Calculated properties

Q: What does r2SCAN meta-GGA give for tetragonal lead titanium tin sulfide PbTi2SnS6 (space group No. 123) (remark: doubtful: it includes the strain energy of another functional's geometry)?
A: The heat of formation is -0.8 eV/atom.

Q: What does GGA-PBEsol give for A15 Nb3Pt (space group Pm-3n)?
A: The heat of formation is -0.4 eV/atom.

Task: estimate the GGA-PBE result for cubic ordered Mg0.5Zn0.5Al2Se4 (space group No. 216).
Answer: heat of formation -0.9 eV/atom

Task: estimate the GGA-PBE result for orthorhombic palladium disulfide (space group No. 61) (remark: doubtful: it includes the strain energy of another functional's geometry).
Answer: heat of formation -0.3 eV/atom
In experiments on it, the formation enthalpy is -81 kJ/mol (298 K, thermochemical tables).